## α-magnesium pyrovanadate, Mg$_\text{i}$ defect, in the growth that favours it most
r2SCAN with HSE06 band edges results
remark: further charges may be stable
ΔE$_{f}$(q = +2) with the Fermi energy at the VBM: -4.05 eV
ΔE$_{f}$(q = +1) with the Fermi energy at the VBM: -1.35 eV
ΔE$_{f}$(q = 0) with the Fermi energy at the VBM: 2.13 eV

## monoclinic NbCa$_{7}$Si$_{2}$N$_{9}$ (111) (P2$_{1}$/m), N termination above 5 Ca
r2SCAN meta-GGA results
surface energy: 1.1 J/m²

## hexagonal GaTi$_{2}$ (P6$_{3}$/mmc), V$_\text{Ga}^{×}$ defect, Ga-rich
r2SCAN meta-GGA results
defect formation enthalpy ΔH$_{f}$: 3.1 eV

## monoclinic stannous iodide (001) (C2/m), I termination above Sn, from the bulk band edges
HSE06 hybrid DFT results
ionization potential (IP): 5.8 eV
experiment: SnI2 (C2/m): ionisation energy 5.64 eV (film, UPS)

## wurtzite AlN (P63mc), Zn on Al's site next to Zn on Al's site
HSE06 hybrid DFT results
remark: another spin is within 0.1 eV
total magnetic moment in charge state +1: 3 μ_B

## wurtzite-derived cadmium germanium nitride, H$_\text{i}$ defect, in the growth that favours it most
r2SCAN with HSE06 band edges results
ΔE$_{f}$(q = +1) with the Fermi energy at the VBM: -0.80 eV
ΔE$_{f}$(q = 0) with the Fermi energy at the VBM: 1.45 eV

## beta-Si3N4 (P63/m), Hf on Si's site next to a vacancy of Si
r2SCAN meta-GGA results
remark: Hf_Si–v_Si(-4) may not be converged; Hf_Si–v_Si can rearrange into a lower defect
metastable transition level (4-/3-) above E$_{v}$: 2.07 eV

## monoclinic Sn$_{2}$Cd$_{2}$AsP$_{3}$ (C2), In$_\text{Cd}$ defect
HSE06 hybrid DFT results
donor level (0/+) above E$_{v}$: 0.97 eV
donor level (0/+) below E$_{c}$: 0.00 eV

## Mg2VCl6 (C2/m)
r2SCAN+U+rVV10 results
total magnetic moment per atom: 0.0 μB/atom

## trigonal MnZnMgF$_{6}$ (10$\bar{1}$1) (P$\bar{3}$1c), F termination above F, Mn and Zn, from the bulk band edges
r2SCAN+U results
ionization potential (IP): 6.8 eV

## Ni$_{0.5}$Fe$_{1.5}$MnAl (I4/mmm), chemically disordered alloy
r2SCAN meta-GGA results
E$_{form}$: -0.2 eV atom⁻¹

## hexagonal Zn$_{6}$Sm$_{2}$Ge$_{3}$ (11$\bar{2}$1) (P$\bar{6}$2m), a half layer of Zn termination above 4 Zn
r2SCAN meta-GGA results
E$_{vac}$ − E$_{F}$: 3.9 eV

## tetragonal dizinc titanate (110) (P4$_{3}$22), a half layer of Zn termination above O, from the bulk band edges
HSE06 hybrid DFT results
EA: 3.1 eV

## tetragonal MgSrSbF (P4/nmm), V$_\text{Sb}$ defect
r2SCAN with HSE06 band edges results
unpaired electron number in the q = +2 state: 1
unpaired electron number in the q = +1 state: 0.00
unpaired electron number in the q = 0 state: 1

## wakefieldite (yttrium vanadate), Mg$_\text{Y}$ defect
r2SCAN with HSE06 band edges results
donor level (0/+) above E$_{v}$: 1.01 eV
donor level (0/+) below E$_{c}$: 3.48 eV
acceptor level (-/0) above E$_{v}$: 1.03 eV
acceptor level (-/0) below E$_{c}$: 3.46 eV

## orthorhombic MgSr$_{2}$S$_{3}$ (Pnma), magnesium vacancy migration, ion charge: 2, path: the easiest that leads in all three directions
r2SCAN on a learned potential's paths results
activation energy for migration in all three dimensions: 4.28 eV

## monoclinic CrScCl$_{6}$ (C2)
r2SCAN+U+rVV10 results
vertical distance between the top and bottom atoms of a layer: 2.75 Å
stacking period per layer in the parent crystal: 5.83 Å
closest atomic contact between neighboring layers: 3.61 Å

## BaF7Ta (Pa-3), Mo dopant on a Ta site (Mo_Ta), under the most favorable growth conditions for the defect
r2SCAN with HSE06 band edges results
remark: Its formation energy is below zero at every Fermi level, so either the crystal takes up this defect in bulk, or a competing phase that would limit it isn't listed
midgap formation energy: -0.18 eV

## tetragonal Pt$_{2}$YSi$_{2}$ (112) (P4/nmm), PtSi termination above Y$_{2}$Pt$_{2}$Si$_{2}$
r2SCAN meta-GGA results
surface energy: 1.3 J/m²

## Sn4TeSe3 (Pm), (10-1) surface, ending in Sn over SnSe2 and, on the other side, ending in TeSe over 2 Sn
r2SCAN+rVV10 results
average surface energy: 0.30 J/m²
average isotropic surface stress (positive = tensile): -0.3 N/m

## AgRh$_{0.267}$In$_{0.733}$O$_{2}$ (R$\bar{3}$m), chemically disordered alloy
r2SCAN meta-GGA results
mean atomic volume: 14 Å3/atom

## Ca$_{0.75}$Ni$_{0.25}$Nb$_{2}$O$_{6}$ (Pbcn), chemically disordered alloy
r2SCAN+U results
mean absolute spin magnetic moment within Ni atomic spheres: 1.72 μ_B

## cubic trimagnesium diphosphide (Ia$\bar{3}$), Li$_\text{Mg}$ defect, in the growth that favours it most
r2SCAN with HSE06 band edges results
remark: further charges may be stable
midgap formation energy: 0.77 eV

## orthorhombic Cu$_{2}$Ba$_{3}$O$_{5}$ (112) (Immm), Cu termination above O, from the bulk band edges
r2SCAN meta-GGA results
ionization potential (IP): 4.4 eV

## Ba6TeSe2S3 (C2/m), (100) surface, ending in Ba2TeS over BaSeS, from the bulk band edges
HSE06 hybrid DFT results
ionization potential (IP): 4.9 eV

## tetragonal strontium titanium trioxide (P4mm), Ti$_\text{Sr}$ defect
r2SCAN with HSE06 band edges results
remark: further charges may be stable; By its imaginary polar vibration the perfect crystal would distort at 0 K, and these numbers are for the undistorted form
unpaired electron number in the q = +2 state: 0.00
unpaired electron number in the q = +1 state: 1

## monoclinic hafnium(IV) oxide (P2$_{1}$/c), F$_\text{O}$–In$_\text{Hf}$ pair
HSE06 hybrid DFT results
E$_{b}$ (F$_\text{O}^{•}$ + In$_\text{Hf}^{×}$ → (F$_\text{O}$–In$_\text{Hf}$)$^{•}$, positive = bound): 0.30 eV
E$_{b}$ (F$_\text{O}^{•}$ + In$_\text{Hf}$′ → (F$_\text{O}$–In$_\text{Hf}$)$^{×}$, positive = bound): 0.55 eV
E$_{b}$ (F$_\text{O}$′ + In$_\text{Hf}$′ → (F$_\text{O}$–In$_\text{Hf}$)′′, positive = bound): 1.24 eV

## monoclinic C$_{10}$H$_{8}$Dy$_{2}$N$_{4}$O$_{14}$S (C2/c), V$_\text{C}$ defect, site 8f at 0.08 0.48 0.09, in equilibrium with the phases into which the crystal would decompose
r2SCAN+rVV10 with HSE06 band edges results
ΔE$_{f}$(q = +1) with the Fermi energy at the VBM: 1.17 eV
ΔE$_{f}$(q = 0) with the Fermi energy at the VBM: 1.66 eV
ΔE$_{f}$(q = -1) with the Fermi energy at the VBM: 4.95 eV
ΔE$_{f}$(q = -2) with the Fermi energy at the VBM: 9.71 eV

## monoclinic gallium sesquioxide, Cl$_\text{O}$–Mg$_\text{Ga}$ pair
PBE0 results
E$_{b}$ (Cl$_\text{O}^{•}$ + Mg$_\text{Ga}^{×}$ → (Cl$_\text{O}$–Mg$_\text{Ga}$)$^{•}$, positive = bound): 0.35 eV
E$_{b}$ (Cl$_\text{O}^{•}$ + Mg$_\text{Ga}$′ → (Cl$_\text{O}$–Mg$_\text{Ga}$)$^{×}$, positive = bound): 0.66 eV

## Sb8Se3S9 (P-1), N on Se's site, site 2i at 0.27 0.3 0.29
r2SCAN+rVV10 with HSE06 band edges results
remark: further charges may be stable
transition level (-/+) above E$_{v}$: 0.15 eV
transition level (-/+) below E$_{c}$: 1.53 eV

## monoclinic Ba$_{2}$GeTe$_{2}$Se$_{2}$ (P2$_{1}$/m), V$_\text{Te}$ defect, site 2e at 0.61 0.25 0.91
HSE06 hybrid DFT results
remark: further charges may be stable
donor level (0/+) above E$_{v}$: 0.18 eV
donor level (0/+) below E$_{c}$: 1.37 eV

## hexagonal Al$_{3}$YC$_{3}$ (P6$_{3}$/mmc), V$_\text{C}^{×}$ defect, site 4f at 1/3 2/3 0.09, C-rich
r2SCAN meta-GGA results
defect formation enthalpy ΔH$_{f}$: 1.3 eV